Calculated properties

Crystal; Symmetry; Case; Functional; Volume [A^3/atom]; expt.
rorisite (CaFCl); P4/nmm; +1.2% biaxial strain in the (001) plane; DFT-HSE06; 17; unstrained CaFCl (P4/nmm): volume = 17.23 Å³/atom (diffraction)
MnNi5P; P4/mmm; -; DFT-PBEsol; 11; -
SrAuAs; P-6m2; at 2 GPa; DFT-r2SCAN; 24; -
ordered CdSn₀.₅Ge₀.₅Sb₂; No. 40; -; DFT-PBEsol; 33; -
Fe₂Ni₂Pd₂Pt; No. 12; -; DFT-PBEsol; 13; -
Cd₆O₈Ti; No. 225; 6 GPa; DFT-HSE06; 13; -
Cu₉Pd₂Pt; No. 123; ε_[100] = -3%, uniaxial; DFT-r2SCAN; 12; -
CaPt₂SiZn; No. 129; -; r2SCAN+D3(BJ); 18; -
LaMnO₆Sb; No. 149; (0001) in-plane biaxial strain of -1%; PET-OMat-S (machine-learned potential); 13; -
FeGaIr₂PdTi₂Zn; No. 24; ε_[100] = -1.2%, uniaxial; DFT-r2SCAN; 14; -
Sc2NiAlO6; R3; -; DFT-PBEsol; 10; -
1T-niobium(IV) sulfide; No. 164; 0.5 GPa; DFT (LDA); 18; -